CdMgS<sub>3</sub>Zn [#160] (+2% uniaxial strain along [11-20]) was studied in r2SCAN meta-GGA, where its lowest optical phonon at the zone centre (negative if imaginary) equals 44.75 cm⁻¹, its mean electronic relative permittivity equals 4.819 and its long-wavelength refractive index (mean over directions) equals 2.195. AgCa<sub>2</sub>Mg<sub>3</sub> [#166] was studied in DFT (PBEsol), where its bulk modulus equals 37 GPa. Within RS-DDH, AlP [#136] is found to have a calculated smallest direct gap of 2.595 eV. In experiments on AlP (zincblende, F-43m), the smallest direct gap is 3.63 eV (4 K, optical). Within r2SCAN meta-GGA, BaMg [#123] is found to have a density of states within about 0.2 eV of the Fermi level of 0.827 states/eV per atom, a mean Fermi velocity of 5.250 10⁵ m/s, a Drude plasma energy (mean over directions) of 3.952 eV, a Drude plasma energy (in the basal plane) of 3.957 eV, a Drude plasma energy (along c) of 3.943 eV and a resistivity times mean free path, ρλ (mean over directions) of 18.18 10⁻¹⁶ Ω m². CrSe<sub>2</sub> [#205] (on the lattice of CrS2) was studied in DFT (PBEsol) (remark: without LO-TO splitting), where its highest zone-center phonon equals 378 cm-1. InMgPt [#107] was studied in rMS-RPBEl, where its density of states within about 0.2 eV of the Fermi level equals 0.288 states/eV per atom and its mean Fermi velocity equals 8.931 10⁵ m/s. C<sub>3</sub>Ge<sub>4</sub>Pb [#156] was studied in GFN1-xTB (tight binding), where its calculated band gap equals 0.00 eV. Rb2K2Sr3CaP4 [Fmm2] was studied in DFT (PBEsol), where its bulk modulus equals 21 GPa. Within DFT (PBEsol), LuP2O4Cl [P4/mmm] is found to have a formation energy of -1.71 eV/atom. HfRu2P2 [I4/mmm] was studied in RPA@r²SCAN, where its formation energy equals -0.74 eV/atom. Within DFT (PBEsol), Sr8PtAu [C2/m] is found to have a longitudinal speed of sound in a polycrystal of 2.451 km/s, a transverse speed of sound in a polycrystal of 1.303 km/s and an elastic Debye temperature of 122.1 K. Within HSE06 hybrid DFT, LaNRu<sub>2</sub>Si<sub>2</sub> [#139] is found to have a density of states within about 0.4 eV of the Fermi level of 0.179 states/eV per atom. ordered Zn<sub>0.5</sub>Cd<sub>0.5</sub>SnSb<sub>2</sub> [#82] was studied in PET-OMat-S (machine-learned potential) (remark: without LO-TO splitting), where its highest zone-center phonon equals 175 cm-1. Within MACE-MPA-0 (machine-learned potential), Al<sub>2</sub>Fe<sub>7</sub> [#164] (+2.4% biaxial strain in the (0001) plane) is found to have a volume of 12.5 Å³/atom. Within DFT (PBEsol), As<sub>2</sub>Ca<sub>3</sub>La<sub>3</sub>PS<sub>3</sub> [#8] is found to have a longitudinal speed of sound in a polycrystal of 5.048 km/s, a transverse speed of sound in a polycrystal of 2.938 km/s and an elastic Debye temperature of 329.4 K. Within HSE06 hybrid DFT, WPt3In2 [P4/mmm] is found to have a bulk modulus of 199 GPa. Within r2SCAN meta-GGA, BaGeTe2 [R-3m] is found to have a density of 5.499 g/cm³, a mean distance to the nearest neighbour of 3.195 Å, a lattice constant a of 4.598 Å, a lattice constant c of 23.01 Å and a mean distance from the Ba site to its 6 nearest neighbours of 3.463 Å. Within r2SCAN meta-GGA, NbW<sub>2</sub> [#65] is found to have a resistivity at 300 K of 4.2 μΩ cm. Within SOGGA11, AuNaORb<sub>2</sub> [#123] is found to have a bulk modulus of 9 GPa. Within MACE-MPA-0 (machine-learned potential), HgO<sub>6</sub>RuSr<sub>2</sub> [#12] (on the lattice of Sr2RuZnO6) (remark: without LO-TO splitting) is found to have a highest zone-center phonon of 708 cm-1. Ti2N [P-3m1] was studied in vdW-DF-cx (remark: doubtful: it includes the strain energy of another functional's geometry), where its formation energy equals -1.46 eV/atom. In experiments on Ti2N (P42/mnm), the formation enthalpy is -397.4 kJ/mol (handbook value quoted as experimental). Within AM05, AgF<sub>6</sub>Na [#166] (at 1.5 GPa) is found to have a calculated smallest direct gap of 0.714 eV. Mg3NSb [Pm-3m] was studied in SCAN, where its volume equals 16.3 Å³/atom. Within rev-vdW-DF2, ScZrRuRh [P4mm] (remark: doubtful) is found to have a density of states within about 0.2 eV of the Fermi level of 0.376 states/eV per atom and a mean Fermi velocity of 3.166 10⁵ m/s.